Calculated properties

According to PBEsol, Pb4S7SeZn4 (space group #156) (on the lattice of Pb4Cd4S7Se) has a calculated electronic band gap of 0.59 eV.

According to MACE-MPA-0 (machine-learned potential), Th3P4-type La3S4 has a cell volume per atom of 23.6 Å³ per atom. In experiments on La3S4 (I-43d), the volume is 23.76 Å³/atom (diffraction).

At the WC level, Cr3P6Sb2W (space group #8) (remark: doubtful: the average over energy may be far from the value at the Fermi level itself, and can even change the other way) shows an electronic DOS in a window of about ±0.4 eV centered on the Fermi energy of 0.373 states/eV per atom.

At the PBEsol level, BaCaMn4As4 (space group Pm) (remark: not the ground state) shows a cell volume per atom of 18.8 Å³ per atom.

At the PET-OMAD-S (machine-learned potential) level, In2AlN2As (space group P3m1) shows a bulk modulus B_0 of 99 GPa.

At the r²SCAN level, beta-Ga2Se3 (space group Cc) (-2% uniaxial strain along [001]) shows a maximum first-shell Se–neighbour separation r_max of 2.470 Å and a mean transverse normal strain of 0.513 %.

According to PBEsol, Ag4SiCSe6 (space group Pm) has a cell volume per atom of 22.8 Å³ per atom.

According to PET-OMAD-S (machine-learned potential), In7P2AsSb4 (space group R3m) has a C44 of 17.93 GPa, a polycrystalline Poisson's ratio ν (Hill average) of 0.306, an empirically estimated Vickers hardness of 3.139 GPa, a polycrystalline longitudinal sound velocity of 3.681 km/s, an aggregate shear-wave velocity V_S of 1.948 km/s and a Debye temperature derived from elastic moduli of 206.6 K.

According to GLLB-SC, CaS6SnSr4 (space group #12) (remark: doubtful) has a CBM effective mass of 0.49 m_e.

According to WC, Pt3S3Se2Te (space group #8) (-0.8% biaxial strain in the (001) plane) has a calculated electronic band gap of 0.00 eV.

According to PBEsol, Y2Nb2CSi2 (space group C2/m) has an enthalpy of formation of -0.63 eV/atom.

At the LDA level, IrGa4Al (space group I4/mcm) (remark: doubtful: the result may owe much to the strain of another method's geometry) shows an electronic DOS in a window of about ±0.4 eV centered on the Fermi energy of 0.355 states/eV per atom.

At the PBEsol level, β-cristobalite silicon dioxide (space group #122) (+4.5% shear strain between [100] and [001]) shows a ΔE vs. the undeformed cell of 2.248 meV/atom and a shearing stress of 1.118 GPa.

At the HSE06 level, MgS2Sc (space group #166) shows a cell volume per atom of 17.5 Å³ per atom.

At the PBEsol level, Ru5Ti3 (space group #123) shows a lowest optical-branch frequency at the BZ center (negative for an imaginary mode) of 74.00 1/cm.

According to HSE06, CrHfN (space group #129) has a cell volume per atom of 11.7 Å³ per atom.